DFT results

- barium lead tin oxide (Ba$_2$PbSn$_3$O$_9$) [No. 123]: PET-MAD-S 1.6 (machine-learned potential) volume 13.9 Å³ per atom
- ruthenium cobalt nickel silicide (RuCoNiSi$_6$) [No. 44]: PET-OMat-S (machine-learned potential) shear modulus (Hill average) 42.87 GPa, Young's modulus (Hill average) 118.2 GPa
- Ag3AsSe3 [R3c], +1.5% biaxial strain in the (0001) plane: DFT (PBEsol) lattice constant a 11.51 Å, lattice constant c 8.218 Å, density 6.716 g/cm³, mean distance to the nearest neighbour 2.504 Å, shortest distance from Se to its first shell of neighbours 2.460 Å, longest distance from Se to its first shell of neighbours 2.745 Å [experimental value: unstrained Ag3AsSe3 (R3c): a = 11.299, c = 8.759 Å (diffraction)]
- hafnium zirconium niobium nitride (Hf$_4$ZrNbN$_6$) [No. 156], +3% biaxial strain in the (0001) plane: PET-OMat-S (machine-learned potential) energy relative to the unstrained cell 25.22 meV/atom, mean in-plane stress, positive in tension 11.50 GPa
- lithium calcium magnesium oxide (Li$_2$Ca$_2$Mg$_2$O$_5$) [No. 164]: DFT (PBE) computed smallest direct gap 4.349 eV
- cubic perovskite CaHfO3 [Pm-3m]: PET-OMAD-S (machine-learned potential) volume 13.4 Å³ per atom
- iron oxide (FeO) [No. 131]: DFT (PBEsol) (remark: not the ground state) computed band gap 0.00 eV
- TiSSe, sheet, on the lattice of MoSSe: PW91 (remark: doubtful) ionization potential 5.76 eV
- LiZn [R-3m]: PBE+D3 volume 13.9 Å³ per atom [experimental value: LiZn (Fd-3m): volume 15.14 Å³/atom (diffraction)]
- Ba$_2$CuO$_2$Cl [No. 166]: DFT (PBEsol) lattice constant a 4.232 Å, lattice constant c 28.12 Å, density 4.633 g/cm³, mean distance to the nearest neighbour 2.290 Å, shortest distance from Cl to its first shell of neighbours 3.287 Å, longest distance from Cl to its first shell of neighbours 3.287 Å [experimental value: a = 4.264, c = 28.57 Å (X-ray diffraction)]
- BaSb$_2$O$_6$ [No. 162], +2.4% biaxial strain in the (0001) plane: DFT (PBEsol) lowest optical phonon at the zone centre (negative if imaginary) 90.84 cm⁻¹
- GeSc$_2$Se$_2$Te$_2$ [No. 119]: PET-MAD-S 1.6 (machine-learned potential) lowest optical phonon at the zone centre (negative if imaginary) -97.00 cm⁻¹
- zirconium tantalum silicide (ZrTa$_3$Si$_4$) [No. 6]: DFT-LDA (remark: doubtful: it includes the strain energy of another functional's geometry) energy of formation -0.58 eV per atom
- ZrHfC2 [Pmmn]: TPSS density of states within about 0.2 eV of the Fermi level 0.144 states/eV per atom
- Ti$_3$SiSe$_8$ [No. 12]: DFT (PBE) density of states within about 0.4 eV of the Fermi level 0.349 states/eV per atom
- Ge8Se3Te5 [Cm]: PET-OMAD-S (machine-learned potential) energy of formation -0.15 eV per atom
- titanium cobalt antimonide (Ti$_5$CoSb$_2$) [No. 140], +3% biaxial strain in the (100) plane, other dimensions held: PET-OMAD-S (machine-learned potential) energy relative to the unstrained cell 23.36 meV/atom, mean in-plane stress, positive in tension 6.945 GPa
- Mg$_6$SeTe$_5$ [No. 156]: DFT (PBEsol) hole mass (harmonic mean over directions) 0.478 m_e
- SnGe4SeTe4 [Cm], -1% biaxial strain in the (100) plane: r²SCAN+rVV10 energy relative to the unstrained cell 1.055 meV/atom, mean in-plane stress, positive in tension -0.619 GPa
- strontium titanium ruthenium oxide (Sr$_2$TiRuO$_6$) [No. 123], +1.5% uniaxial strain along [100]: DFT (PBE) volume 12.3 Å³ per atom
- L21 Co$_2$MnGa: DFT (PBEsol) lattice constant a 5.633 Å, density 9.013 g/cm³, mean distance to the nearest neighbour 2.439 Å [experimental value: a = 5.77 Å (L21 full Heusler, 300 K, powder XRD)]
- MgPbZnS3 [P3m1]: DFT-LDA (remark: doubtful: it includes the strain energy of another functional's geometry) energy of formation -0.88 eV per atom
- Cu-Co compound CuCo$_6$ [No. 63]: DFT (PBE) net moment 1.44 μB per atom
- Pt-In compound PtIn$_2$ [No. 225], +2% biaxial strain in the (001) plane, other dimensions held: PET-OMat-S (machine-learned potential) (remark: without LO-TO splitting) top optical phonon 121 cm⁻¹